Q: What does DFT (r2SCAN) give for GaAlNSb (P3m1)?
A: The DOS near E_F (about ±0.2 eV) is 0.341 states/eV per atom.

Task: estimate the DFT-PBE result for a sheet of Bi3AsSe6 (+2.4% uniaxial strain along a shortest lattice vector).
Answer: in-plane transverse strain -0.665 %

Q: What does PBE+D3(BJ) give for bulk Janus 3R-MoSSe?
A: The V/N is 18.3 Å^3/atom.

Q: What does DFT (r2SCAN) give for SnGeSi (#156) (-3% [11-20] uniaxial strain, lateral dimensions fixed)?
A: The calculated VBM–CBM gap is 0.00 eV.

Q: What does SevenNet-0 (machine-learned potential) give for LuAg2FeO4 (#12)?
A: The G_H is 32.22 GPa, the Hill Young's modulus E_H is 88.53 GPa, the isotropic Poisson ratio (VRH) is 0.374, the isotropic aggregate V_P is 4.656 km/s, the speed of sound (shear waves, polycrystal) is 2.089 km/s and the Debye temperature derived from elastic moduli is 288.6 K.

Task: estimate the SCAN result for HfSnS4 (#74).
Answer: calculated min. direct gap 0.740 eV

Task: estimate the SevenNet-l3i5 (machine-learned potential) result for Ca2SnPBr3 (P4/mmm).
Answer: V/N 29.6 Å^3/atom

Task: estimate the DFT-PBE result for ordered Ba0.5Ca0.5ZrO3 (#38).
Answer: V/N 14.9 Å^3/atom

Q: What does PW91 give for wurtzite ZnO (P63mc)?
A: The V/N is 12.2 Å^3/atom.
Experiment gives it a volume of 11.80 Å³/atom (diffraction).

Task: estimate the DFT (LDA) result for Co7Ni (#25) (under biaxial strain of +1.5% in the (001) plane).
Answer: DOS near E_F (about ±0.2 eV) 0.894 states/eV per atom, DOS spin polarization near E_F -61.19 % and highest spin magnetic moment among all atomic sites 1.637 μB

Task: estimate the DFT-PBEsol result for LaLuAl2O6 (#6).
Answer: electron effective mass 0.49 m_0

Task: estimate the DFT-PBEsol result for ordered CuS0.5Se0.5 (#187) (P = 4 GPa).
Answer: V/N 14.8 Å^3/atom

Q: What does DFT (LDA) give for ordered In0.25Ga0.75Se0.75S0.25 (#156) (+0.5% [0001] uniaxial strain)?
A: The calculated VBM–CBM gap is 0.81 eV.

Q: What does DFT-PBE give for MgSnAl4O8 (#216)?
A: The formation energy per atom is -2.57 eV atom⁻¹.

Task: estimate the DFT (r2SCAN) result for ordered Mg0.5Zn1.5PbSe3 (#157).
Answer: direction-averaged hole mass m_h (harmonic mean) 0.484 m_0

Q: What does rev-vdW-DF2 give for Ti4SSe6Te (P3m1) (on the lattice of Hf4SSe6Te)?
A: The calculated VBM–CBM gap is 0.00 eV.

Task: estimate the SevenNet-l3i5 (machine-learned potential) result for Ba3ZrTi2S9 (P4mm).
Answer: formation energy per atom -1.68 eV atom⁻¹

Task: estimate the DFT-PBEsol result for Zr6FeTe2 (#189) (+1.5% shear, axes [0001] and [11-20]).
Answer: DOS near E_F (about ±0.2 eV) 0.856 states/eV per atom, strain energy 1.136 meV atom⁻¹ and tangential stress 1.163 GPa

Q: What does DFT-PBEsol give for MgCd2Te3 (P3m1) (+1.2% uniaxial strain along [11-20])?
A: The average transverse strain is -0.416 %.

Task: estimate the PBE+D3(BJ) result for WVS2Te2 (#156) (under biaxial strain of +3% in the (0001) plane).
Answer: total magnetic moment per atom 0.12 μB per atom

Task: estimate the DFT (LDA) result for InAlS3 (#161) (under biaxial strain of +2% in the (0001) plane).
Answer: calculated min. direct gap 1.348 eV

Task: estimate the DFT-PBEsol result for A-lanthana (under biaxial strain of -1.6% in the (0001) plane).
Answer: V/N 15.8 Å^3/atom
In the lab, unstrained La2O3 (Ia-3) shows a volume of 18.62 Å³/atom (diffraction).

Task: estimate the DFT-PBEsol result for an ultrathin sheet of ordered Cd0.25Mg0.75O.
Answer: mean nearest-neighbour distance 1.992 angstrom, geometric thickness (center to center of the outermost atoms) 1.101 angstrom, cell length a 4.061 angstrom, length of lattice vector b 7.777 angstrom and average distance from the Mg site to its 4 nearest neighbors 2.023 angstrom

Task: estimate the Stillinger-Weber (force field) result for Zn3S2Te (#119) (under biaxial strain of -3% in the (001) plane) (remark: without LO-TO splitting).
Answer: maximum zone-center phonon frequency (no LO-TO splitting) 455 cm-1

Task: estimate the WC result for TiNbN2 (#166).
Answer: DOS near E_F (about ±0.2 eV) 0.430 states/eV per atom and Fermi velocity averaged over the Fermi surface 7.137 10⁵ m/s

Q: What does DFT-PBE give for ordered Sc0.875In0.125N (#10) (under biaxial strain of -3% in the (001) plane)?
A: The calculated min. direct gap is 0.225 eV.

Q: What does PBE+D3(BJ) give for MoNb3S4Se4 (P3m1)?
A: The total magnetic moment per atom is 0.02 μB per atom.

Task: estimate the DFT-PBEsol result for spinel nickel germanate (spin-unpolarized).
Answer: cell length a 8.192 angstrom, calculated density 6.139 g/cm^3 and mean nearest-neighbour distance 1.889 angstrom
Experiment gives Ni2GeO4 (spinel, Fd-3m) a = 8.216 Å.

Task: estimate the rev-vdW-DF2 result for Bi2RuFeO6 (#25) (under biaxial strain of +1% in the (100) plane) (remark: doubtful).
Answer: total magnetic moment per atom 0.33 μB per atom

Q: What does vdW-DF-C09 give for an ultrathin sheet of WSSe (+4% uniaxial strain along the shortest lattice vector, other dimensions fixed)?
A: The ionization potential (IP) is 5.52 eV.

Task: estimate the GLLB-SC result for a sheet of SnPtS2Se2 (+1% uniaxial strain in its plane, at right angles to a shortest lattice vector).
Answer: direction-averaged hole mass m_h (harmonic mean) 0.447 m_0

Q: What does DFT-PBE give for HfSn2Se6 (#164) (lattice parameters set to HfPt2Se6 values)?
A: The DOS near E_F (about ±0.2 eV) is 0.081 states/eV per atom.